AlMoV₄ (P4/mmm), at 6 GPa by DFT-HSE06 -> atomic volume 13.3 Å³/atom
AgKNbO₄Rb (I4̄) by sX-LDA -> calculated E_g 3.79 eV
Al₂P₄SiZn (I4̄2m) by DFT-PBEsol -> frequency of the lowest Γ-point optical mode (negative values denote imaginary frequencies) 112.6 cm-1
HgTe₃Zn₂ (Imm2) by GAM -> shear modulus (VRH average) 16.89 GPa, isotropic Young's modulus in the Voigt–Reuss–Hill (VRH) scheme 42.95 GPa, Poisson's ratio (Voigt–Reuss–Hill average) 0.271, isotropic aggregate V_P 3.037 km s⁻¹, v_t (polycrystal) 1.701 km s⁻¹
Sn3PtS6Se2 (P3m1), -1.2% uniaxial strain along [11-20] by r2SCAN+D3(BJ) -> strain-induced change in total energy 1.331 meV atom⁻¹, axial stress under uniaxial loading (tensile positive) -1.568 GPa
BaSrNi2Si2 (P4mm) by DFT-r2SCAN -> electronic density of states near the Fermi level (within about 0.2 eV) 0.598 states/eV per atom, shear modulus (VRH average) 17.51 GPa, isotropic Young's modulus in the Voigt–Reuss–Hill (VRH) scheme 43.35 GPa, elastic stiffness coefficient c11 95.47 GPa, elastic stiffness coefficient c12 -1.87 GPa, elastic stiffness coefficient c13 12.97 GPa
AuBi₃Ni (P2₁/m) by DFT-HSE06 -> electronic density of states near the Fermi level (within about 0.2 eV) 0.364 states/eV per atom, shear modulus (VRH average) 15.38 GPa, isotropic Young's modulus in the Voigt–Reuss–Hill (VRH) scheme 41.82 GPa, Poisson's ratio (Voigt–Reuss–Hill average) 0.360, isotropic aggregate V_P 2.433 km s⁻¹, v_t (polycrystal) 1.139 km s⁻¹
AsCu₃S₂Se₂ (C2) by HSE03 -> atomic volume 20.0 Å³/atom
Pt₂Se₆Zr (P3̄m1), at 8 GPa by MGGAC -> electronic density of states near the Fermi level (within about 0.2 eV) 0.120 states/eV per atom
tungsten, +1% uniaxial strain along [111] by TM -> atomic volume 15.9 Å³/atom; vs lab value: unstrained W (Im-3m): volume 15.85 Å³/atom (diffraction)
AlGaInN₃ (Cm) by DFT-PBEsol (remark: doubtful) -> hole eff. mass (directional harmonic avg.) 0.390 m_e
ScCu5S (P4/mmm), on the lattice of ScPd5S by DFT-HSE06 -> calculated E_g 0.00 eV